DFT results

With PBEsol, we obtain for Tl2MgSiS4 (I-42m, no. 121) a second-order elastic constant C13 of 18.54 GPa, a second-order elastic constant C33 of 101.4 GPa, a second-order elastic constant C44 of 4.30 GPa and a Poisson's ratio (Voigt–Reuss–Hill average) of 0.363. With PBEsol+D3, we obtain for zinc-blende HgTe (+2% uniaxial deformation along [111]) an average volume per atom of 33.6 Å3/atom. When unstrained HgTe (F-43m) is measured, the volume is 33.85 Å³/atom (diffraction). With MACE-MPA-0 (machine-learned potential), we obtain for Pt4Rh6LiAu (I4/mmm, no. 139) a formation energy of -0.03 eV atom⁻¹. With PBEsol on HSE06 bands + SOC, we obtain for chalcopyrite ZnSiP2 (I-42d, no. 122) (ε_biax = +0.5% in the (001) plane) (remark: doubtful) a Tr(μh)/3 at T = 300 K of 453.4 cm²/Vs, a mean in-plane hole mobility at 300 K (plane of strain) of 401.6 cm²/Vs and an out-of-plane hole mobility at 300 K (normal to the strain plane) of 556.8 cm²/Vs. As measured, unstrained ZnSiP2 (I-42d) has a hole mobility of 25 cm²/(V s) (295 K). Calculations on NaHf2N3 (P-3m1, no. 164) with PET-OMAD-S (machine-learned potential) yield an average volume per atom of 12.4 Å3/atom. Calculations on Cd3TeS2 (C2, no. 5) with PBEsol yield a lowest optical-branch frequency at the BZ center (negative for an imaginary mode) of 23.69 cm⁻¹. Calculations on PbSn3Te3Se (Amm2, no. 38) with r2SCAN yield a formation energy of -0.36 eV atom⁻¹. Calculations on Ca3Ag2Cu (Cmmm, no. 65) with BEEF-vdW yield a formation energy of -0.25 eV atom⁻¹. Calculations on orthorhombic CuGeO3 (+1% biaxial strain parallel to (001), zero out-of-plane strain) with r2SCAN+D3(BJ) (remark: not the ground state) yield a magnetization M of 0.20 μ_B/atom. With PET-OMAD-S (machine-learned potential), we obtain for BaPdZn2 (R-3m) (+3.6% biaxial strain in the (0001) plane) a lowest optical-branch frequency at the BZ center (negative for an imaginary mode) of 56.22 cm⁻¹. Calculations on ScY2Ga2N5 (R3m, no. 160) with HSE06 yield a D_calc of 4.919 g/cm^3, an average nearest-neighbor distance of 2.058 Å, a cell parameter a of 3.443 Å, a lattice constant c of 42.65 Å and a ⟨dNN⟩ (Y site, 4-fold coordination) of 2.211 Å. Calculations on Ba2ZrSnO6 (Fm-3m) (at 4 GPa) with optB88-vdW yield a calculated band gap Eg of 4.18 eV. Experiment gives BaZr0.5Sn0.5O3 (alloy, Pm-3m) at ambient pressure a band gap of 4.2 eV (UV-vis diffuse reflectance at room temperature). With r2SCAN, we obtain for Zr2BC (Amm2, no. 38) a lowest optical-branch frequency at the BZ center (negative for an imaginary mode) of 200.7 cm⁻¹. With r2SCAN, we obtain for In3VO4 (Imm2, no. 44) a D_calc of 5.138 g/cm^3, an average nearest-neighbor distance of 1.971 Å, a cell parameter a of 5.755 Å, a b lattice parameter of 7.656 Å, a lattice constant c of 6.740 Å and an In-site bond distance averaged over the first neighbor shell of 2.469 Å. With r2SCAN, we obtain for InMgBi (F-43m) (at 3 GPa) a density of states within about 0.2 eV of the Fermi energy of 0.271 states/eV per atom and a mean carrier speed at the Fermi energy of 7.278 10⁵ m/s. With PBEsol, we obtain for Al3P2As (Pmn21) (remark: doubtful) an average high-frequency dielectric constant of 8.738 and a long-wavelength index of refraction (isotropic average) of 2.956. With HSE06, we obtain for Ag2Sc2S3Se (C2, no. 5) a calculated minimum direct band gap of 3.065 eV. With HSE06, we obtain for AgIn3Ga2S4Se4 (P-4, no. 81) a formation energy of -0.65 eV atom⁻¹. Calculations on CdZnSe2 (P-4m2) (+2% biaxial strain in the (001) plane, other dimensions held) with HSE06 yield a calculated minimum direct band gap of 1.711 eV. Experiment gives unstrained CdZnSe2 (alloy, F-43m) a band gap of 2.1 eV (experimental value quoted from Adachi's 2009 compilation). Calculations on L12 MnNi3 (Pm-3m, no. 221) ([110] axis strained by +2%, remaining dimensions unchanged) with MVS yield a density of states within about 0.2 eV of the Fermi energy of 0.743 states/eV per atom, a mean carrier speed at the Fermi energy of 3.451 10⁵ m/s, a spin polarization near the Fermi level of -58.30 % and a maximum spin magnetic moment on a single atom of 3.578 Bohr magnetons. Measurements on unstrained MnNi3 (Pm-3m) find an ordered moment of 3.2 μB (for Mn, ordered alloy). Calculations on InGa6P5As2 (R3m, no. 160) (-2.25% uniaxial deformation along [11-20]) with r2SCAN yield an average volume per atom of 21.4 Å3/atom. With MACE-MPA-0 (machine-learned potential), we obtain for Ca2BiNbO6 (C2/m, no. 12) an arithmetic mean of the Voigt and Reuss shear moduli of 46.99 GPa, a Young's modulus (Voigt–Reuss–Hill average) of 125.6 GPa, a Poisson's ratio (Voigt–Reuss–Hill average) of 0.336, an isotropic aggregate VP of 5.884 km s⁻¹, a transverse elastic wave velocity in the polycrystal of 2.924 km s⁻¹ and a Debye temperature from elastic constants of 401.1 K. Calculations on AlGaTe3 (Cc, no. 9) (ε_biax = +1% in the (100) plane) with LDA yield a calculated minimum direct band gap of 0.514 eV. Calculations on In4GaAsBi4 (R3m, no. 160) with PBEsol (remark: without LO-TO splitting) yield a highest Γ-point phonon frequency of 192 cm⁻¹. Calculations on CsNaSe (P42/mmc, no. 131) with HSE06 yield a calculated minimum direct band gap of 2.135 eV and a directionally averaged hole effective mass (harmonic mean) of 1.753 m_0. Calculations on SnHgS2 (P3m1, no. 156) with r2SCAN yield an average volume per atom of 28.1 Å3/atom. Calculations on Na2MoF5 (P4/mmm, no. 123) with r2SCAN+SOC (remark: not the ground state) yield a maximum spin magnetic moment on a single atom of 2.543 Bohr magnetons and a maximum absolute m_orb over all atomic sites of 0.055 Bohr magnetons. Calculations on Sr3Ca2Bi2O2 (P-4m2) with HSE12s yield a lowest optical-branch frequency at the BZ center (negative for an imaginary mode) of -41.25 cm⁻¹. With r2SCAN, we obtain for GaSb4As5 (Cm, no. 8) (remark: doubtful) an electron effective mass m* of 0.38 m_0. With HISS, we obtain for Rb2In2PbSn (P4mm, no. 99) ([001], [110] shear strain component = +1.8%) (remark: doubtful) a density of states within about 0.2 eV of the Fermi energy of 0.160 states/eV per atom. Calculations on CdIn2PbAs4 (I-42m, no. 121) with PBEsol yield a second-order elastic constant C44 of 30.72 GPa, a Poisson's ratio (Voigt–Reuss–Hill average) of 0.311, an isotropic aggregate VP of 3.669 km s⁻¹, a transverse elastic wave velocity in the polycrystal of 1.923 km s⁻¹ and a Debye temperature from elastic constants of 208.8 K. With PBEsol, we obtain for V4MoAl (P4/mmm, no. 123) an average volume per atom of 13.6 Å3/atom.